Calculated properties

At the DFT-HSE06 level, Zr$_2$HfO$_6$ in P$\bar{3}$m1, trigonal (at 10 GPa) shows a computed band gap of 5.1 eV.

According to DFT-HSE06, InAl$_3$N$_4$ in P3m1, trigonal has a computed band gap of 2.5 eV.

At the HSE06@PBE level, W4Se7Te in Pm (-1.6% biaxial strain in the (001) plane) shows a computed band gap of 1.4 eV.

According to DFT-PBE, Rb5Sr2As3 in I4/mmm (on the lattice of K5Sr2As3) has a computed band gap of 0.2 eV.

Experimentally, unstrained GaAs0.25Sb0.75 (alloy, F-43m) has a band gap of 0.68 eV (polycrystal, 300 K, optical). According to PBE+D3(BJ), Ga$_4$Sb$_3$As in P$\bar{4}$3m, cubic (uniaxial strain ∥ [001]: +2%) has a computed band gap of 0.0 eV.

According to mBJ, H2ZnSO5 in P-1 (-1.2% biaxial strain in the (100) plane) has a computed band gap of 7.3 eV.

At the HSE06@PBE level, Rb$_2$HCl in P4/mbm, tetragonal shows a computed band gap of 4.3 eV.

At the DFT-PBEsol level, spinel ZnCo$_2$S$_4$ (uniaxial strain ∥ [001]: +2%) shows a computed band gap of 0.5 eV.

According to PBE+SOC, In$_2$GaSb$_3$ in P3m1, trigonal has a computed band gap of 0.0 eV.

At the DFT-PBEsol level, Fe$_6$GaSn in P4/mmm, tetragonal ([100], [001] shear strain component = +2.25%) shows a computed band gap of 0.0 eV.

Experimentally, RbF (Fm-3m) has a band gap of 10.5 eV (rocksalt, 80 K, direct, Γ15(3/2)-Γ1 interband threshold, optical absorption). According to HSE06@PBE, B1 rubidium fluoride has a computed band gap of 7.6 eV.

In experiments on unstrained PbS0.5Se0.5 (alloy, Fm-3m), the band gap is 0.33 eV (300 K). At the mBJ level, Pb$_2$SSe in C2/m, monoclinic (+3% (001) biaxial strain, out-of-plane dimension fixed) shows a computed band gap of 1.1 eV.

According to r2SCAN0, AlGa3Sb4 in P3m1 (at 6 GPa) has a computed band gap of 1.9 eV.

In experiments on NbN (Fm-3m), the band gap is 0 eV (a metal, no gap). At the DFT-PBEsol level, NbN in I41md shows a computed band gap of 0.2 eV.

At the rVV10 level, rhombohedral molybdenum(IV) sulfide shows a computed band gap of 0.8 eV.

According to DFT-HSE06, Hf$_2$TiSiO$_8$ in I$\bar{4}$m2, tetragonal ([110], [001] shear strain component = +2.4%) has a computed band gap of 5.5 eV.

Measurements on SnO (P4/nmm) find a band gap of 0.7 eV. According to DFT (LDA), α-tin(II) oxide in P4/nmm, tetragonal (optimized from Cmce configuration 2) has a computed band gap of 0.0 eV.

At the DFT (LDA) level, CdZn$_9$ in Amm2, orthorhombic ((001) in-plane biaxial strain of +1.5%) shows a computed band gap of 0.0 eV.

At the LAK level, Sn$_3$ZnS$_2$Se$_2$ in I4/mmm, tetragonal shows a computed band gap of 0.0 eV.

According to PBE+U, titanium orthosilicate in P$\bar{3}$m1, trigonal (cell parameters taken from HfSiO$_4$) has a computed band gap of 3.0 eV.

When CrVO4 (Cmcm) is measured, the optical gap is 2.62 eV (from a Tauc plot for direct transitions, at room temperature, by optical absorption, on a pressed polycrystalline pellet). At the DFT (LDA) level, chromium(III) vanadate-III shows a computed band gap of 0.3 eV.

According to optB88-vdW, W$_2$AuAl$_5$ in P4/mmm, tetragonal ((001) in-plane biaxial strain of +1.5%) has a computed band gap of 0.0 eV.

According to DFT-PBEsol, LiCuIn2 in F-43m has a computed band gap of 0.0 eV.

According to DFT-HSE06, Cd3Zn3STe5 in P3m1 has a computed band gap of 1.3 eV.

At the GLLB-SC level, Zr$_3$Si$_3$N$_8$ in R$\bar{3}$m, rhombohedral (cell parameters taken from Zr$_3$Ge$_3$N$_8$) shows a computed band gap of 2.8 eV.

According to HSE06@PBE, Ge$_2$Sb$_2$S$_5$ in Cm, monoclinic ((001) in-plane biaxial strain of +1%) has a computed band gap of 0.5 eV.

According to DFT (LDA), AlB$_3$N$_3$P in P3m1, trigonal (at 1 GPa) has a computed band gap of 0.0 eV.

According to DFT-PBE, a freestanding sheet of hafnium(IV) selenide has a computed band gap of 0.7 eV.

As measured, unstrained V2O5 (Pmmn) has a band gap of 2.2 eV. According to DFT-PBEsol, V2O5 in C2/c (on the lattice of Ta2O5) has a computed band gap of 1.2 eV.

At the DFT-PBEsol level, CsSr$_2$AsCl$_2$ in P$\bar{6}$m2, hexagonal ([0001], [1$\bar{1}$00] shear strain component = +2.25%) shows a computed band gap of 0.5 eV.

At the DFT-PBEsol level, ScLa2InO6 in R3 shows a computed band gap of 4.1 eV.

In experiments on unstrained BaZrO3 (Pm-3m), the band gap is 5.1 eV (powder, UV-vis diffuse reflectance). According to DFT-PBEsol, cubic perovskite barium zirconium oxide (-2.25% (001) biaxial strain, out-of-plane dimension fixed) has a computed band gap of 3.1 eV.